DFT results

formula; symmetry; case; theory; remark; result; lab value
InGaPSb; Pmm2, #25; -; PBE; -; "lattice parameter along the a axis 4.253 Å; lattice constant b 4.316 Å; length of lattice vector c 6.124 Å; D_calc 4.982 g/cm³; mean nearest-neighbor separation 2.559 Å; smallest first-neighbour distance of indium 2.608 Å"; -
PtPd2NiSi4; Pm; -; LDA; -; "lattice parameter along the a axis 5.424 Å; lattice constant b 3.462 Å; length of lattice vector c 5.837 Å; D_calc 8.773 g/cm³; mean nearest-neighbor separation 2.354 Å; lattice angle β of the conventional cell 90.26 deg"; -
Sc2Cd3SnO8; Cm; +3% uniaxial strain along [001]; r2SCAN; -; "lattice parameter along the a axis 18.23 Å; lattice constant b 3.329 Å; length of lattice vector c 6.570 Å; D_calc 5.673 g/cm³; mean nearest-neighbor separation 2.086 Å; smallest first-neighbour distance of oxygen 1.988 Å"; -
indium(I) iodide (InI); Cmcm, #63; -; r2SCAN; -; "lattice parameter along the a axis 4.881 Å; lattice constant b 12.89 Å; length of lattice vector c 4.818 Å; D_calc 5.298 g/cm³; mean nearest-neighbor separation 3.222 Å"; a = 4.763, b = 12.781, c = 4.909 Å (diffraction, on the paper's own axes), density = 5.32 g/cm³ (orthorhombic, 298 K)
K4SbTaO6; P3, #143; -; PBE; -; "lattice parameter along the a axis 6.127 Å; length of lattice vector c 6.589 Å; D_calc 4.303 g/cm³; mean nearest-neighbor separation 2.206 Å"; -
La4MnOS6; P63mc, #186; -; PBE; not the ground state; "lattice parameter along the a axis 9.512 Å; length of lattice vector c 6.874 Å; D_calc 5.049 g/cm³; mean nearest-neighbor separation 2.517 Å"; a = 9.477, c = 6.825 Å (153 K, X-ray diffraction)
TaRuCN; Pmm2, #25; external pressure of 4 GPa; PBE; -; "lattice parameter along the a axis 2.840 Å; lattice constant b 2.854 Å; length of lattice vector c 5.208 Å; D_calc 12.12 g/cm³; mean nearest-neighbor separation 2.145 Å; Ru-site bond length averaged over the 6 nearest neighbours 2.256 Å"; -
BaZn; Pm-3m, #221; -; PBEsol; -; "lattice parameter along the a axis 3.989 Å; D_calc 5.304 g/cm³; mean nearest-neighbor separation 3.454 Å"; a = 4.09 Å (CsCl type)
NiPt; P2; -0.8% uniaxial strain along [001]; PBE; -; "lattice parameter along the a axis 4.579 Å; lattice constant b 5.393 Å; length of lattice vector c 4.593 Å; D_calc 15.67 g/cm³; mean nearest-neighbor separation 2.626 Å; smallest first-neighbour distance of nickel 2.615 Å"; -
barium zincate (BaZnO2); P3121, #152; -; PBEsol; -; "lattice parameter along the a axis 5.864 Å; length of lattice vector c 6.699 Å; D_calc 5.861 g/cm³; mean nearest-neighbor separation 2.100 Å"; a = 5.927, c = 6.707 Å (diffraction)
α-MgCl2; R-3m; -; PBE+D3(BJ); -; "lattice parameter along the a axis 3.617 Å; length of lattice vector c 17.57 Å; D_calc 2.382 g/cm³; mean nearest-neighbor separation 2.501 Å; smallest first-neighbour distance of magnesium 2.501 Å; longest Mg bond length in the first coordination shell 2.501 Å"; a = 3.636, c = 17.666 Å (chloromagnesite), density = 2.33 g/cm³ (hexagonal)
MnZnS2; Cm, #8; biaxial ε∥ = +1%, (010) plane; PBEsol; -; "lattice parameter along the a axis 6.553 Å; lattice constant b 3.778 Å; length of lattice vector c 6.737 Å; D_calc 3.879 g/cm³; mean nearest-neighbor separation 2.316 Å; smallest first-neighbour distance of zinc 2.325 Å"; -
eta2-AlCu; C2/m, #12; +0.8% uniaxial deformation along [100]; PBEsol; -; "lattice parameter along the a axis 12.07 Å; lattice constant b 4.068 Å; length of lattice vector c 6.864 Å; D_calc 5.457 g/cm³; mean nearest-neighbor separation 2.453 Å; smallest first-neighbour distance of copper 2.390 Å"; unstrained AlCu (η, C2/m): density = 5.31 g/cm³
Ba2ZnTeO6; Fm-3m, #225; -; PBEsol; -; "lattice parameter along the a axis 8.142 Å; D_calc 6.935 g/cm³; mean nearest-neighbor separation 2.154 Å"; -
In3GaTe2Se2; P3m1; -0.5% biaxial strain in the (0001) plane; PBE+D3(BJ); -; "lattice parameter along the a axis 4.093 Å; length of lattice vector c 17.00 Å; D_calc 5.570 g/cm³; mean nearest-neighbor separation 2.696 Å; smallest first-neighbour distance of gallium 2.624 Å; longest Ga bond length in the first coordination shell 2.685 Å"; -
BiSb5Se3Te6; -; sheet, +1.5% uniaxial strain along a shortest lattice vector; PBEsol; -; "lattice parameter along the a axis 4.237 Å; lattice constant b 21.65 Å; mean nearest-neighbor separation 2.971 Å; thickness d from the bottommost to the topmost atom 7.065 Å; smallest first-neighbour distance of selenium 2.989 Å; longest Se bond length in the first coordination shell 3.047 Å"; -
HfSSe; P3m1, #156; external pressure of 0.5 GPa; PBE+D3(BJ); -; "lattice parameter along the a axis 3.647 Å; length of lattice vector c 5.871 Å; D_calc 7.111 g/cm³; mean nearest-neighbor separation 2.575 Å; smallest first-neighbour distance of hafnium 2.531 Å; longest Hf bond length in the first coordination shell 2.664 Å"; -
TiCu; P4/nmm, #129; biaxial ε∥ = -1.5%, (001) plane; LDA; -; "lattice parameter along the a axis 2.997 Å; length of lattice vector c 5.888 Å; D_calc 6.996 g/cm³; mean nearest-neighbor separation 2.522 Å; smallest first-neighbour distance of copper 2.472 Å; longest Cu bond length in the first coordination shell 2.730 Å"; "unstrained TiCu (B11, P4/nmm): a = 3.12, c = 5.92 Å; unstrained TiCu (amorphous): density = 6.25 g/cm³"
Al2AsSb; R3m, #160; biaxial ε∥ = +1%, (11-20) plane; PBE; -; "lattice parameter along the a axis 4.253 Å; length of lattice vector c 20.95 Å; D_calc 3.835 g/cm³; mean nearest-neighbor separation 2.553 Å; smallest first-neighbour distance of antimony 2.640 Å; longest Sb bond length in the first coordination shell 2.704 Å"; -
Pt6GeSi2; P-62m, #189; -; PBEsol; -; "lattice parameter along the a axis 6.621 Å; length of lattice vector c 3.491 Å; D_calc 16.28 g/cm³; mean nearest-neighbor separation 2.439 Å; smallest first-neighbour distance of platinum 2.368 Å; longest Pt bond length in the first coordination shell 2.874 Å"; -
ScInAlN3; I4mm, #107; biaxial ε∥ = +1%, (001) plane; PBEsol; -; "lattice parameter along the a axis 3.181 Å; length of lattice vector c 13.03 Å; D_calc 5.761 g/cm³; mean nearest-neighbor separation 2.064 Å; smallest first-neighbour distance of nitrogen 2.016 Å; longest N bond length in the first coordination shell 2.399 Å"; -
BiAlO3; R3m, #160; biaxial ε∥ = -1.5%, (0001) plane; r2SCAN; -; "lattice parameter along the a axis 5.289 Å; length of lattice vector c 6.744 Å; D_calc 8.659 g/cm³; mean nearest-neighbor separation 1.933 Å; smallest first-neighbour distance of oxygen 1.849 Å; out-of-plane strain ε⊥ for the (0001) orientation 0.398 %"; unstrained BiAlO3 (perovskite, R3c): density = 8.201 g/cm³ (from unit-cell volume)
NbSn2; Fddd, #70; -; LDA; -; "lattice parameter along the a axis 5.601 Å; lattice constant b 9.732 Å; length of lattice vector c 18.90 Å; D_calc 8.518 g/cm³; mean nearest-neighbor separation 2.849 Å; smallest first-neighbour distance of niobium 2.808 Å"; a = 5.626, b = 9.874, c = 19.116 Å (diffraction, on the paper's own axes), density = 8.08 g/cm³
InGaAlN3; Cm; -; PBE; -; "lattice parameter along the a axis 12.21 Å; lattice constant b 3.290 Å; length of lattice vector c 7.835 Å; D_calc 5.536 g/cm³; mean nearest-neighbor separation 1.964 Å; lattice angle β of the conventional cell 104.8 deg"; -
Mg2Fe2OF6; Fd-3m, #227; -; PBE+U; -; lattice parameter along the a axis 10.12 Å; -
In6P4SbAs; C2, #5; -; PBE; -; "lattice parameter along the a axis 6.115 Å; lattice constant b 18.29 Å; length of lattice vector c 6.113 Å; D_calc 4.904 g/cm³; mean nearest-neighbor separation 2.618 Å; lattice angle β of the conventional cell 90.01 deg"; -
TiSn2S2Se4; P3m1, #156; +1% uniaxial deformation along [11-20]; PBE+D3(BJ); -; "lattice parameter along the a axis 3.678 Å; length of lattice vector c 17.66 Å; D_calc 5.307 g/cm³; mean nearest-neighbor separation 2.616 Å; smallest first-neighbour distance of sulfur 2.580 Å; longest S bond length in the first coordination shell 2.594 Å"; -
CoAgCu; P3m1, #156; -; PBE; -; "lattice parameter along the a axis 2.684 Å; length of lattice vector c 6.591 Å; D_calc 9.303 g/cm³; mean nearest-neighbor separation 2.577 Å"; -
InGa3TeSe3; P3m1, #156; biaxial ε∥ = +2%, (0001) plane; PBE+D3(BJ); -; "lattice parameter along the a axis 3.984 Å; length of lattice vector c 16.04 Å; D_calc 5.185 g/cm³; mean nearest-neighbor separation 2.562 Å; smallest first-neighbour distance of selenium 2.541 Å; longest Se bond length in the first coordination shell 2.547 Å"; -
Cd2Sn2S3Se; Cm, #8; external pressure of 2 GPa; PBEsol; -; "lattice parameter along the a axis 12.90 Å; lattice constant b 3.980 Å; length of lattice vector c 6.891 Å; D_calc 6.081 g/cm³; mean nearest-neighbor separation 2.716 Å; smallest first-neighbour distance of cadmium 2.631 Å"; -
Sr4ZrTi3O12; Pmmm, #47; biaxial ε∥ = +1%, (010) plane; r2SCAN; -; "lattice parameter along the a axis 4.033 Å; lattice constant b 5.573 Å; length of lattice vector c 11.34 Å; D_calc 5.066 g/cm³; mean nearest-neighbor separation 2.122 Å; smallest first-neighbour distance of zirconium 2.017 Å"; -
Hf3Ti2NbN6; Amm2, #38; -; PBE; -; "lattice parameter along the a axis 5.375 Å; lattice constant b 3.061 Å; length of lattice vector c 15.90 Å; D_calc 10.26 g/cm³; mean nearest-neighbor separation 2.195 Å; smallest first-neighbour distance of nitrogen 2.178 Å"; -